Calculated properties

1. α-LiAlO2, temperature: 300: Boltzmann equation in r²SCAN mean lattice thermal conductivity in r2SCAN at 300 K 24.0 W/(m K), lattice thermal conductivity in its worst direction at 300 K by the Boltzmann equation in r2SCAN 10.86 W/(m K), ratio of the best direction's lattice thermal conductivity to the worst's at 300 K by the Boltzmann equation in r2SCAN 2.82, mean width of the phonons, as a share of their frequency, at 300 K by the Boltzmann equation in r2SCAN 1.40 %, share of the lattice thermal conductivity that is tunnelling between modes at 300 K by the Boltzmann equation in r2SCAN 2.00 %; vs lab value: LiAlO2 (P41212): thermal conductivity 13.5 W/(m K) (300 K, experimental value quoted from Ortiz et al.)
2. CdZnO2 in No. 115, temperature: 300: Boltzmann equation in r²SCAN mean lattice thermal conductivity in r2SCAN at 300 K 16.3 W/(m K), lattice thermal conductivity in its worst direction at 300 K by the Boltzmann equation in r2SCAN 11.67 W/(m K), ratio of the best direction's lattice thermal conductivity to the worst's at 300 K by the Boltzmann equation in r2SCAN 1.60, mean width of the phonons, as a share of their frequency, at 300 K by the Boltzmann equation in r2SCAN 1.12 %, share of the lattice thermal conductivity that is tunnelling between modes at 300 K by the Boltzmann equation in r2SCAN 0.63 %
3. Cs4GaAlBi4 in No. 11, temperature: 300: Boltzmann equation in r²SCAN mean lattice thermal conductivity in r2SCAN at 300 K 0.32 W/(m K), lattice thermal conductivity in its worst direction at 300 K by the Boltzmann equation in r2SCAN 0.24 W/(m K), ratio of the best direction's lattice thermal conductivity to the worst's at 300 K by the Boltzmann equation in r2SCAN 1.68, mean width of the phonons, as a share of their frequency, at 300 K by the Boltzmann equation in r2SCAN 3.57 %, share of the lattice thermal conductivity that is tunnelling between modes at 300 K by the Boltzmann equation in r2SCAN 16.23 %
4. Ca2HfO4 in No. 55, temperature: 300: Boltzmann equation in r²SCAN mean lattice thermal conductivity in r2SCAN at 300 K 9.2 W/(m K), lattice thermal conductivity in its worst direction at 300 K by the Boltzmann equation in r2SCAN 6.03 W/(m K), ratio of the best direction's lattice thermal conductivity to the worst's at 300 K by the Boltzmann equation in r2SCAN 2.46, mean width of the phonons, as a share of their frequency, at 300 K by the Boltzmann equation in r2SCAN 1.89 %, share of the lattice thermal conductivity that is tunnelling between modes at 300 K by the Boltzmann equation in r2SCAN 4.23 %
5. SnGe4Si3 in No. 121, temperature: 300: Boltzmann equation in r²SCAN mean lattice thermal conductivity in r2SCAN at 300 K 38.1 W/(m K), lattice thermal conductivity in its worst direction at 300 K by the Boltzmann equation in r2SCAN 32.45 W/(m K), ratio of the best direction's lattice thermal conductivity to the worst's at 300 K by the Boltzmann equation in r2SCAN 1.26, mean width of the phonons, as a share of their frequency, at 300 K by the Boltzmann equation in r2SCAN 0.28 %, share of the lattice thermal conductivity that is tunnelling between modes at 300 K by the Boltzmann equation in r2SCAN 0.24 %
6. ZnBe15O16 in No. 156, temperature: 300: Boltzmann equation in r²SCAN mean lattice thermal conductivity in r2SCAN at 300 K 135.2 W/(m K), mean width of the phonons, as a share of their frequency, at 300 K by the Boltzmann equation in r2SCAN 0.26 %, share of the lattice thermal conductivity that is tunnelling between modes at 300 K by the Boltzmann equation in r2SCAN 0.43 %
7. wurtzite BeTe in P63mc, temperature: 300: Boltzmann equation in r²SCAN mean lattice thermal conductivity in r2SCAN at 300 K 60.3 W/(m K), lattice thermal conductivity in its worst direction at 300 K by the Boltzmann equation in r2SCAN 58.18 W/(m K), ratio of the best direction's lattice thermal conductivity to the worst's at 300 K by the Boltzmann equation in r2SCAN 1.06, mean width of the phonons, as a share of their frequency, at 300 K by the Boltzmann equation in r2SCAN 0.25 %, share of the lattice thermal conductivity that is tunnelling between modes at 300 K by the Boltzmann equation in r2SCAN 0.04 %
8. RbTaTeO6 in No. 74, temperature: 300: Boltzmann equation in r²SCAN mean lattice thermal conductivity in r2SCAN at 300 K 3.57 W/(m K), lattice thermal conductivity in its worst direction at 300 K by the Boltzmann equation in r2SCAN 2.77 W/(m K), ratio of the best direction's lattice thermal conductivity to the worst's at 300 K by the Boltzmann equation in r2SCAN 1.61, mean width of the phonons, as a share of their frequency, in r2SCAN at 300 K 4.2 %, share of the lattice thermal conductivity that is tunnelling between modes at 300 K by the Boltzmann equation in r2SCAN 11.90 %
9. ZnGeAs2 in No. 115, temperature: 300: Boltzmann equation in r²SCAN (remark: without scattering by electrons) mean lattice thermal conductivity in r2SCAN at 300 K 25.7 W/(m K), lattice thermal conductivity in its worst direction at 300 K by the Boltzmann equation in r2SCAN 21.92 W/(m K), ratio of the best direction's lattice thermal conductivity to the worst's at 300 K by the Boltzmann equation in r2SCAN 1.26; vs lab value: ZnGeAs2 (I-42d): thermal conductivity 11 W/(m K) (300 K)
10. PbBi6O12 in P-1, temperature: 300: Boltzmann equation in r²SCAN mean lattice thermal conductivity in r2SCAN at 300 K 1.17 W/(m K), lattice thermal conductivity in its worst direction at 300 K by the Boltzmann equation in r2SCAN 1.00 W/(m K), ratio of the best direction's lattice thermal conductivity to the worst's at 300 K by the Boltzmann equation in r2SCAN 1.37, mean width of the phonons, as a share of their frequency, at 300 K by the Boltzmann equation in r2SCAN 6.52 %, share of the lattice thermal conductivity that is tunnelling between modes at 300 K by the Boltzmann equation in r2SCAN 51.66 %
11. MgBeMn2Ga4Mo3O16 in P3m1, temperature: 300: Boltzmann equation in r²SCAN (remark: without scattering by spins) mean lattice thermal conductivity in r2SCAN at 300 K 11.5 W/(m K), lattice thermal conductivity in its worst direction at 300 K by the Boltzmann equation in r2SCAN 8.70 W/(m K), ratio of the best direction's lattice thermal conductivity to the worst's at 300 K by the Boltzmann equation in r2SCAN 1.48
12. RbBaSb in No. 194, temperature: 300: Boltzmann equation in r²SCAN mean lattice thermal conductivity in r2SCAN at 300 K 0.98 W/(m K), lattice thermal conductivity in its worst direction at 300 K by the Boltzmann equation in r2SCAN 0.96 W/(m K), ratio of the best direction's lattice thermal conductivity to the worst's at 300 K by the Boltzmann equation in r2SCAN 1.05, mean width of the phonons, as a share of their frequency, at 300 K by the Boltzmann equation in r2SCAN 3.60 %, share of the lattice thermal conductivity that is tunnelling between modes at 300 K by the Boltzmann equation in r2SCAN 9.00 %
13. NaTaSe2 in No. 194, temperature: 300: Boltzmann equation in r²SCAN mean lattice thermal conductivity in r2SCAN at 300 K 8.4 W/(m K), lattice thermal conductivity in its worst direction at 300 K by the Boltzmann equation in r2SCAN 3.19 W/(m K), ratio of the best direction's lattice thermal conductivity to the worst's at 300 K by the Boltzmann equation in r2SCAN 3.43, mean width of the phonons, as a share of their frequency, at 300 K by the Boltzmann equation in r2SCAN 0.86 %, share of the lattice thermal conductivity that is tunnelling between modes at 300 K by the Boltzmann equation in r2SCAN 1.43 %
14. α-AlF3, temperature: 300: Boltzmann equation in r²SCAN mean lattice thermal conductivity in r2SCAN at 300 K 20.7 W/(m K), lattice thermal conductivity in its worst direction at 300 K by the Boltzmann equation in r2SCAN 18.24 W/(m K), ratio of the best direction's lattice thermal conductivity to the worst's at 300 K by the Boltzmann equation in r2SCAN 1.40, mean width of the phonons, as a share of their frequency, at 300 K by the Boltzmann equation in r2SCAN 1.04 %, share of the lattice thermal conductivity that is tunnelling between modes at 300 K by the Boltzmann equation in r2SCAN 2.56 %; vs lab value: AlF3 (phase not stated): thermal conductivity 0.31 W/(m K) (cross-plane, 0.194-0.544 um film on sapphire)
15. Al2CS in No. 122, temperature: 300: Boltzmann equation in r²SCAN mean lattice thermal conductivity in r2SCAN at 300 K 64.6 W/(m K), lattice thermal conductivity in its worst direction at 300 K by the Boltzmann equation in r2SCAN 62.16 W/(m K), ratio of the best direction's lattice thermal conductivity to the worst's at 300 K by the Boltzmann equation in r2SCAN 1.12, mean width of the phonons, as a share of their frequency, at 300 K by the Boltzmann equation in r2SCAN 0.29 %, share of the lattice thermal conductivity that is tunnelling between modes at 300 K by the Boltzmann equation in r2SCAN 0.40 %
16. Ru2ZrGe in Fm-3m, temperature: 300: Boltzmann equation in r²SCAN mean lattice thermal conductivity in r2SCAN at 300 K 18.6 W/(m K), lattice thermal conductivity in its worst direction at 300 K by the Boltzmann equation in r2SCAN 18.56 W/(m K), ratio of the best direction's lattice thermal conductivity to the worst's at 300 K by the Boltzmann equation in r2SCAN 1.00, mean width of the phonons, as a share of their frequency, at 300 K by the Boltzmann equation in r2SCAN 0.37 %, share of the lattice thermal conductivity that is tunnelling between modes at 300 K by the Boltzmann equation in r2SCAN 0.82 %
17. BeSiAs2 in No. 26, temperature: 300: Boltzmann equation in r²SCAN mean lattice thermal conductivity in r2SCAN at 300 K 110.5 W/(m K), lattice thermal conductivity in its worst direction at 300 K by the Boltzmann equation in r2SCAN 94.96 W/(m K), ratio of the best direction's lattice thermal conductivity to the worst's at 300 K by the Boltzmann equation in r2SCAN 1.45, mean width of the phonons, as a share of their frequency, at 300 K by the Boltzmann equation in r2SCAN 0.25 %, share of the lattice thermal conductivity that is tunnelling between modes at 300 K by the Boltzmann equation in r2SCAN 0.03 %
18. CsTaO3 in No. 99, temperature: 300: Boltzmann equation in r²SCAN mean lattice thermal conductivity in r2SCAN at 300 K 4.2 W/(m K), lattice thermal conductivity in its worst direction at 300 K by the Boltzmann equation in r2SCAN 2.03 W/(m K), ratio of the best direction's lattice thermal conductivity to the worst's at 300 K by the Boltzmann equation in r2SCAN 2.58, mean width of the phonons, as a share of their frequency, at 300 K by the Boltzmann equation in r2SCAN 2.80 %, share of the lattice thermal conductivity that is tunnelling between modes at 300 K by the Boltzmann equation in r2SCAN 4.51 %
19. AlSb in F-43m, temperature: 300: Boltzmann equation in r²SCAN mean lattice thermal conductivity in r2SCAN at 300 K 61.5 W/(m K), lattice thermal conductivity in its worst direction at 300 K by the Boltzmann equation in r2SCAN 61.50 W/(m K), ratio of the best direction's lattice thermal conductivity to the worst's at 300 K by the Boltzmann equation in r2SCAN 1.00, mean width of the phonons, as a share of their frequency, at 300 K by the Boltzmann equation in r2SCAN 0.17 %, share of the lattice thermal conductivity that is tunnelling between modes at 300 K by the Boltzmann equation in r2SCAN 0.41 %; vs lab value: thermal conductivity 0.56 W/(cm K) (zincblende, 300 K)
20. ZnInAl2As3Se in No. 6, temperature: 300: Boltzmann equation in r²SCAN mean lattice thermal conductivity in r2SCAN at 300 K 11.5 W/(m K), lattice thermal conductivity in its worst direction at 300 K by the Boltzmann equation in r2SCAN 10.26 W/(m K), ratio of the best direction's lattice thermal conductivity to the worst's at 300 K by the Boltzmann equation in r2SCAN 1.30, mean width of the phonons, as a share of their frequency, at 300 K by the Boltzmann equation in r2SCAN 0.76 %, share of the lattice thermal conductivity that is tunnelling between modes at 300 K by the Boltzmann equation in r2SCAN 0.52 %
21. Ac2Hf2O5S2 in No. 139, temperature: 300: Boltzmann equation in r²SCAN mean lattice thermal conductivity in r2SCAN at 300 K 10.1 W/(m K), lattice thermal conductivity in its worst direction at 300 K by the Boltzmann equation in r2SCAN 5.69 W/(m K), ratio of the best direction's lattice thermal conductivity to the worst's at 300 K by the Boltzmann equation in r2SCAN 2.15, mean width of the phonons, as a share of their frequency, at 300 K by the Boltzmann equation in r2SCAN 1.52 %, share of the lattice thermal conductivity that is tunnelling between modes at 300 K by the Boltzmann equation in r2SCAN 2.23 %
22. LuAgMg4S6 in Fddd, temperature: 300: Boltzmann equation in r²SCAN mean lattice thermal conductivity in r2SCAN at 300 K 1.65 W/(m K), lattice thermal conductivity in its worst direction at 300 K by the Boltzmann equation in r2SCAN 1.56 W/(m K), ratio of the best direction's lattice thermal conductivity to the worst's at 300 K by the Boltzmann equation in r2SCAN 1.10, mean width of the phonons, as a share of their frequency, in r2SCAN at 300 K 4.4 %
23. Sr2HgGe in No. 225, temperature: 300: Boltzmann equation in r²SCAN mean lattice thermal conductivity in r2SCAN at 300 K 0.94 W/(m K), lattice thermal conductivity in its worst direction at 300 K by the Boltzmann equation in r2SCAN 0.94 W/(m K), ratio of the best direction's lattice thermal conductivity to the worst's at 300 K by the Boltzmann equation in r2SCAN 1.00, mean width of the phonons, as a share of their frequency, at 300 K by the Boltzmann equation in r2SCAN 5.63 %, share of the lattice thermal conductivity that is tunnelling between modes at 300 K by the Boltzmann equation in r2SCAN 13.12 %
24. Cs4GaAlSb2Te2 in No. 5, temperature: 300: Boltzmann equation in r²SCAN mean lattice thermal conductivity in r2SCAN at 300 K 0.62 W/(m K), lattice thermal conductivity in its worst direction at 300 K by the Boltzmann equation in r2SCAN 0.36 W/(m K), ratio of the best direction's lattice thermal conductivity to the worst's at 300 K by the Boltzmann equation in r2SCAN 2.90, mean width of the phonons, as a share of their frequency, at 300 K by the Boltzmann equation in r2SCAN 4.03 %, share of the lattice thermal conductivity that is tunnelling between modes at 300 K by the Boltzmann equation in r2SCAN 10.88 %